Calculated properties

HSE06 gives the (010) surface plane of TiIr (No. 63) (4.1 Å thick film) (remark: doubtful: it includes the strain energy of another functional's geometry) a surface energy per unit area of 2.51 J/m^2.

r2SCAN predicts that Ti2Pt9In (No. 123) has a mean atomic volume of 15.5 Å3/atom.

PBEsol+D3(BJ) gives the (010) surface of Cs2Se (Fdd2) (4.8 Å film) a computed electronic band gap of 1.44 eV.

r2SCAN gives SnGe11 (No. 21) a DOS within ~0.4 eV of EF of 0.030 states/eV per atom.

LDA gives the Si_Ge defect (4-fold site) in Sr2Ir4InGe3 (No. 21) (1 in every 9 substituted) a DOS within ~0.4 eV of EF of 0.443 states/eV per atom.

PBEsol predicts that Ru substituting for Ge (site 5 of 6) in GeS2 (Pc) (1 in 12) has an a-axis lattice constant of 6.869 Å, a b of 22.76 Å, a c-axis lattice parameter of 6.774 Å and a ΔV_atom/V_atom of 0.059 %.

HSE06 predicts that the (10-10) surface plane of HfPdNiAl (No. 186) (10.8 Å thick film) has a computed electronic band gap of 0.00 eV.

HSE06 predicts that the (001) surface plane of Zr2CrN3 (No. 71) (9.3 Å thick film) has a DOS within ~0.2 eV of EF of 0.238 states/eV per atom, a spin polarization near EF of 25.41 % and a maximum local spin moment of 2.704 Bohr magnetons.

HSE12+SOC gives artroeite (H2PbAlO2F3) a computed electronic band gap of 5.85 eV.

r²SCAN+rVV10 predicts that Sn2Pt2SSe7 (No. 8) has a formation energy from the elements of -0.47 eV/atom.

r2SCAN predicts that Fe substituting for Zn in ZnAl2Te4 (I-4) (1 in 5) has a total spin moment ms of the cell of 4 Bohr magnetons and a maximum local spin moment of 3.368 Bohr magnetons.

r2SCAN gives HfZrTi2As2 (No. 63) a bulk elastic modulus of 148 GPa.

As measured, La2Zn6Ge3 (P-62m) has a volume of 19.41 Å³/atom (diffraction). PBEsol gives La2Zn6Ge3 (No. 189) a mean atomic volume of 18.6 Å3/atom.

r2SCAN predicts that the (11-20) surface of PdGaO2 (R-3m) (4.4 Å film) has a DOS within ~0.2 eV of EF of 0.359 states/eV per atom.

PBEsol predicts that Pt4Cu5Ge (No. 2) has a formation energy from the elements of -0.23 eV/atom.

SOGGA predicts that the (110) surface plane of TiNbVIr (No. 216) (6.5 Å thick film) has a DOS within ~0.2 eV of EF of 1.154 states/eV per atom.

HSE06 predicts that the Cu_Co defect in CoPtO4 (No. 109) (1 in every 4 substituted) has a DOS within ~0.4 eV of EF of 0.087 states/eV per atom, a spin polarization near EF of -94.17 %, a total spin moment ms of the cell of 10 Bohr magnetons and a maximum local spin moment of 3.113 Bohr magnetons.

PBEsol gives the (001) surface plane of Ba2TaS2Se2 (No. 139) (16.1 Å thick film) a computed electronic band gap of 0.00 eV.

rev-vdW-DF2 gives the (001) surface of Ti3CuAl2 (P2/m) (6.8 Å film) a WF of 4.28 eV.

rVV10 predicts that Hf2SeS3 (No. 6) has a mean atomic volume of 23.8 Å3/atom.

r2SCAN gives the Li_V defect in corundum-type vanadium(III) oxide (No. 167) (1 in every 16 substituted) an a-axis lattice constant of 4.954 Å, a c-axis lattice parameter of 13.94 Å, a mean distance between the dopant and its 6 nearest neighbours of 2.135 Å and a ΔV_atom/V_atom of -1.263 %.

PBEsol gives the (110) surface plane of lithium gallium oxide (LiGaO2) (No. 122) (6.3 Å thick film) a valence band maximum below the vacuum level of 6.32 eV.

HSE06 gives the (110) surface plane of Ca2Sn2AsP (No. 99) (11.8 Å thick film) a WF of 3.94 eV.

Experimentally, bulk Sr2SnO4 (Cmce) has an optical gap of 4.6 eV (roughly, at an unstated temperature, by optical absorption). r2SCAN predicts that the (110) surface plane of strontium orthostannate (Sr2SnO4) (No. 64) (7.8 Å thick film) has a computed Eg (direct) of 3.060 eV.

r²SCAN+D4 gives SrMg3C8 (No. 8) (remark: doubtful: it includes the strain energy of another functional's geometry) a mixing energy relative to MgC2 and SrC2 in the C2/m structure of 66.78 meV atom⁻¹.

r²SCAN+rVV10 predicts that HfTi2Te6 (No. 162) has a computed electronic band gap of 0.00 eV.

PET-OMat-S (machine-learned potential) gives Ba4Co3NiGa8 (No. 8) a Hill shear modulus of 22.67 GPa, a Hill Young's modulus EH of 59.23 GPa, a maximum phonon frequency at Γ (simulation cell) of 220.2 cm⁻¹, a mixing energy relative to BaNiGa2 and BaCoGa2 in the Cmcm structure of -0.974 meV atom⁻¹, a Hill-averaged Poisson ratio of 0.307 and a longitudinal wave velocity of the polycrystalline aggregate of 3.621 km/s.

r²SCAN+D3(BJ) gives Ta3Te2 (No. 139) an a-axis lattice constant of 3.469 Å, a c-axis lattice parameter of 18.38 Å, a calculated density of 11.99 g/cm³, a mean distance to the closest neighbouring atom of 2.876 Å and a mean spacing of neighbouring layers of 9.188 Å.

HISS gives a 2D sheet of Hf2VSnS8 (No. 10) (1L) an electron affinity χ of 5.92 eV.

PBEsol gives the (100) surface plane of HfPtPd2 (No. 139) (9.9 Å thick film) a DOS within ~0.2 eV of EF of 0.388 states/eV per atom.

PET-MAD-S 1.6 (machine-learned potential) predicts that the V_Ru^{0} defect (12-fold site) in Zr4Ru7Si6 (No. 229) (34-atom supercell, elemental reference states) has a ΔEf of 2.03 eV.

HISS predicts that Ti2V2Cu (No. 69) has a computed electronic band gap of 0.00 eV.